Calculated properties

B₄CO₄ [I-4] by r2SCAN → V/N 6.7 Å3/atom
NaRu4P4 [P4/nmm] by r²SCAN+rVV10 → V/N 16.2 Å3/atom
MnSnN2 [Pna21] by r²SCAN+rVV10 → V/N 13.9 Å3/atom
La3HfSb2As3 [P63/mcm] by r2SCAN → V/N 26.5 Å3/atom
Er₂O₂(SO₄) [I-42m] by r2SCAN → V/N 12.2 Å3/atom
AgAsF6 [R-3] by r2SCAN → V/N 14.0 Å3/atom
V6GeSb [Pm-3] by r2SCAN → V/N 14.1 Å3/atom
Ag₃SrTa₃O₁₀ [Fmm2] by PBE → V/N 14.2 Å3/atom
Hf₂Ta₃C₃Br [P-3m1] by r²SCAN+rVV10 → V/N 14.8 Å3/atom
ordered KMg₀.₅Cd₁.₅Bi₂ [P-4m2] by r²SCAN+rVV10 → V/N 31.6 Å3/atom
Co₂SiO₄ (cobalt orthosilicate) [I-42d] by r2SCAN → V/N 11.3 Å3/atom [experimental value: Co2SiO4 (Pnma): volume = 10.62 Å³/atom (diffraction)]
Cs2LiAuF6 [P4/mmm] by r2SCAN → V/N 17.2 Å3/atom
HeAlF₃ [Fd-3m] by r²SCAN+rVV10 → V/N 11.3 Å3/atom
Co₂SbOF₅ [P-1] by r²SCAN+U → V/N 12.7 Å3/atom
PrCd₃As₃ [P6₃/mmc] by r2SCAN → V/N 26.2 Å3/atom
Ra₂MnCl₆ [P-3] by r²SCAN+U → V/N 27.3 Å3/atom
LuPtSn [F-43m] by PBEsol → V/N 22.7 Å3/atom
YAuTe2 [P3m1] by r²SCAN+rVV10 → V/N 30.4 Å3/atom
ZnBe₃ReN₅ [P2₁] by r²SCAN+rVV10 → V/N 9.7 Å3/atom
NaAuO₂ (sodium aurate) [Cmcm] by r²SCAN+rVV10 → V/N 14.2 Å3/atom
Li2MnTe2 [P-3m1] by r²SCAN+rVV10 → V/N 23.2 Å3/atom
Li₂Ca₃ [I4/mmm] by r2SCAN → V/N 34.8 Å3/atom
ThFeNi₂Pt₂ [Cm] by r2SCAN → V/N 16.0 Å3/atom
Cs₂Zn₃Te₄ [Ibam] by PBE → V/N 36.3 Å3/atom